Simulation summary

According to HSE, GaBP2 [P-4m2] (at 20 GPa) (remark: doubtful: the step to a band edge, which was taken from another method's bands, may not hold here) has a theoretical band gap Eg of 0.52 eV.
According to HSE06@PBE, BaPbO2 [Pma2, #28] (uniaxial [100] strain of +3%) has a theoretical lowest direct bandgap of 2.392 eV.
At the GGA-PBEsol level, an isolated sheet of HfTiS2Se2 (both in-plane lattice constants changed by +0.8%) shows an electron work function of 5.50 eV.
According to GFN1-xTB (tight binding), WMoS4 [Pmma, #51] (under 1 GPa pressure) (remark: doubtful) has a CBM effective mass of 1.26 m_0.
At the rigid-ion Morse (force field) level, BaCaTi2O6 [P4/mmm, #123] ((001) in-plane biaxial strain of +1.5%) shows an energy difference ΔE with respect to the unstrained lattice of 4.222 meV/atom and a mean in-plane stress σ∥ (positive = tensile) of 3.603 GPa.
At the GGA-PBEsol level, Ir2TlPb2 [P-3m1, #164] (uniaxial [0001] strain of +1.2%) shows an average transverse strain of -0.535 %.
According to GGA-PBEsol, AuLiSe [P4/mmm, #123] has a cell volume per atom of 22.3 Å³/atom.
According to WC, tetragonal HfO2 has a polycrystalline shear modulus in the Voigt-Reuss-Hill approximation of 65.65 GPa, a Hill Young's modulus EH of 178.1 GPa, an elastic modulus C11 of 398.3 GPa, an elastic modulus C12 of 249.2 GPa and an elastic modulus C13 of 73.53 GPa. Experimentally, HfO2 (P21/c) has a shear modulus of 109.2 GPa (powder, sonic resonance at room temperature). Experimentally, HfO2 (monoclinic, P21/c) has a Young's modulus of 240 GPa (298 K).
According to GGA-PBEsol, CuAu-ordered Ga2PAs (uniaxial [001] strain of +0.5%) has a cell volume per atom of 21.4 Å³/atom.
At the HSE06@PBE level, Al2PAs [R3m, #160] shows a theoretical lowest direct bandgap of 2.881 eV.
At the PET-OMat-S (machine-learned potential) level, Pb3Si5 [Pmm2, #25] ((001) in-plane biaxial strain of -2%) (remark: doubtful: it relaxed to a cell whose proportions differ from the given one's by over 8%) shows an energy difference ΔE with respect to the unstrained lattice of 2.954 meV/atom and a mean in-plane stress σ∥ (positive = tensile) of -0.811 GPa.
At the GGA-PBE level, Sn2GeSi3N8 [Pm] (-3% biaxial strain in the (010) plane, other dimensions held) shows a theoretical lowest direct bandgap of 2.168 eV.